At the DFT (LDA) level, gallium at the zinc position (site 1 of 5) in FeZn13 intermetallic (space group C2/m, no. 12) (7.69% Ga doping) shows a density of electronic states g(E) within roughly 0.4 eV on either side of the Fermi level of 0.272 states/eV per atom.
At the DFT (r2SCAN) level, a neutral Mn vacancy in Mn2AgSnSe4 (space group I-42m) (32-atom cell, from the pure elements) (remark: doubtful: it includes the strain energy of another functional's geometry) shows a defect formation energy of 0.37 eV.
At the DFT (r2SCAN) level, Cr2 Mn1 O8 Te1 (100) (space group Cmmm, no. 65) (9.5 Å thick film) (remark: not the ground state; doubtful) shows a γ_surf of 1.00 J/m^2.
At the DFT (r2SCAN) level, TaV5W6 (space group Immm) shows a volume per atom of 14.8 A^3/atom.
According to MS1, a neutral arsenic-on-sulfur antisite defect in As1 La1 S1 (space group Pnma, no. 62) (48 atoms per supercell, pure elements as reference) (remark: doubtful: it includes the strain energy of another functional's geometry) has a defect formation energy of 2.96 eV.
At the hybrid DFT (HSE06) level, N2 Te1 U2 (space group I4/mmm, no. 139) shows a density of electronic states g(E) within roughly 0.4 eV on either side of the Fermi level of 0.097 states/eV per atom, a near-EF spin polarization of 98.21 % and a largest local magnetic moment (spin contribution) of 1.537 Bohr magnetons.
According to HSE12, the (010) surface of Al3BNP3 (space group Cm) (7.0 Å film) has an E_vac − E_VBM of 6.04 eV.
At the DFT (r2SCAN) level, C2 S1 Se1 Ti4 (11-20) (space group P-6m2, no. 187) (8.0 Å thick film) shows a nearest-neighbor distance averaged over all atoms of 2.181 Å, a distance between the top and bottom atomic planes of the slab of 7.720 Å and a shortest interatomic distance of 2.047 Å.
According to HSE12, a (100) slab of Cu2InAlSe4 (copper indium aluminum selenide) (space group I-42m, no. 121) (11.3 Å thick film) has an electron affinity χ of 3.85 eV.
At the DFT-PBEsol level, tin at the indium position in MoPd6In intermetallic (space group P4/mmm, no. 123) (1 out of 4) shows a density of electronic states g(E) within roughly 0.4 eV on either side of the Fermi level of 0.703 states/eV per atom, a near-EF spin polarization of 13.45 %, a net magnetic moment of the simulation cell (spin only) of 2.605 Bohr magnetons and a largest local magnetic moment (spin contribution) of 0.491 Bohr magnetons.
According to MS-PBEl, a neutral Zr vacancy in BaZrWN4 (space group P21/m) (28-atom cell) has a net magnetic moment of the simulation cell (spin only) of 2 Bohr magnetons and a largest local magnetic moment (spin contribution) of 0.421 Bohr magnetons.
At the WC level, a (001) slab of Au2Pd3Sn2 intermetallic (space group C2/m, no. 12) (13.0 Å thick film) shows a calculated energy band gap of 0.00 eV.
According to DFT (r2SCAN), the (100) surface of CoPt8 (space group I4/mmm) (12.4 Å film) has a γ_surf of 2.24 J/m^2.
According to hybrid DFT (HSE06), the (010) surface of MnRhP (space group Pnma) (3.6 Å film) has a calculated energy band gap of 0.00 eV.
According to DFT (r2SCAN), Co2Pt3Ni4 intermetallic (space group C2/m, no. 12) has a formation energy per atom of -0.11 eV/atom.
Measurements on BiSeI (Pnma) find an electron affinity of 4.1 eV (film, UPS ionisation energy minus the measured optical gap). According to HSE06+D3, a free-standing 2D crystal of bismuth selenide iodide (space group P2_1/m, no. 11) (1L) has an electron affinity χ of 4.39 eV.
According to DFT-PBEsol, a neutral Sc vacancy in Sc2Ta3C4 (space group C2/m) (27-atom cell) has a density of electronic states g(E) within roughly 0.4 eV on either side of the Fermi level of 0.312 states/eV per atom.
According to r2SCAN+SOC, a neutral zirconium-on-gallium antisite defect in ZrRuCoGa intermetallic (space group F-43m, no. 216) (32 atoms per supercell, pure elements as reference) has a defect formation energy of 0.87 eV.
At the DFT-PBEsol level, MnPdNi6 intermetallic (space group P-6m2, no. 187) shows a formation energy per atom of 0.01 eV/atom.
At the hybrid DFT (HSE06) level, a (11-20) slab of Sc2SnN (scandium tin nitride) (space group P6_3/mmc, no. 194) (6.5 Å thick film) (remark: doubtful: it includes the strain energy of another functional's geometry) shows a γ_surf of 1.50 J/m^2.
At the DFT (r2SCAN) level, lithium at the aluminum position in B2 cobalt monoaluminide (space group Pm-3m, no. 221) (1 out of 16) shows a density of electronic states g(E) within roughly 0.4 eV on either side of the Fermi level of 0.302 states/eV per atom.
At the DFT-PBEsol level, V4Pt (space group R-3m) shows a density of electronic states g(E) within roughly 0.2 eV on either side of the Fermi level of 1.013 states/eV per atom.
According to SCAN, lithium at the indium position in corundum-type diindium trioxide (25% Li doping) has a net magnetic moment of the simulation cell (spin only) of 2 Bohr magnetons and a largest local magnetic moment (spin contribution) of 0.368 Bohr magnetons.
According to rVV10, aluminum at the tin position in MoReSn2S8 (molybdenum rhenium tin sulfide) (space group P-6m2, no. 187) (25% Al doping) has a density of electronic states g(E) within roughly 0.4 eV on either side of the Fermi level of 0.358 states/eV per atom.